{"compound": "rock-salt ZnO", "system": "+0.5% [001] uniaxial strain", "method": "TPSS", "average volume per atom [Å³ per atom]": 9.9, "observed": "unstrained ZnO (P63mc): volume = 11.90 Å³/atom (298 K, diffraction)"}
{"compound": "Ga2TeS", "space_group": "P-3m1, No. 164", "method": "GW (G₀W₀@PBEsol)", "calculated minimum direct energy gap [eV]": 1.519}